Calculated properties

Crystal & Symmetry & measured & Method & Remark & Result \\
\hline
diamond cubic silicon & - & band gap = 1.11 eV (diamond, 298 K) & r²SCAN+D3 & - & calculated energy gap 0.75 eV \\
orthorhombic PbB$_{4}$O$_{7}$ (lead tetraborate) & Pmn2$_{1}$ & volume = 8.58 Å³/atom (293 K, diffraction) & r²SCAN+D4 & - & atomic volume 8.5 A^3/atom \\
Nb$_{2}$AlC MAX phase & P6$_{3}$/mmc & - & DFT (r2SCAN) & - & c$_{11}$ 328 GPa; c$_{13}$ 124 GPa; c$_{33}$ 312 GPa; c$_{66}$ 111 GPa \\
hexagonal NbCo$_{3}$ & P6$_{3}$mc & - & optB86b-vdW & - & a-axis length 4.675 Å; c 15.312 Å \\
hexagonal Sc$_{5}$Si$_{3}$ & P6$_{3}$/mcm & - & HSEsol & - & atomic volume 19.1 A^3/atom \\
zincblende gallium phosphide & F-43m & formation enthalpy = -100 kJ/mol (298 K, thermochemical tables) & revPBE & - & enthalpy of formation -0.43 eV atom⁻¹ \\
orthorhombic NdGaO$_{3}$ (neodymium gallate) & Pnma & - & vdW-DF3-opt2 & without LO-TO splitting & ω$_{max}$(Γ) 659 cm^-1 \\
schreibersite (triiron phosphide) & - & ordered moment = 2.12 μB (for Fe, neutron diffraction) & BLYP & - & local spin moment on Fe 2.27 μB \\